Simulation summary

Experiment gives BaBiO2Cl (Cmcm) a band gap of 3.71 eV (powder, UV-vis diffuse reflectance). When BaBiO₂Cl (Cmcm) is calculated with HSEsol, the computed energy band gap is 4.2 eV.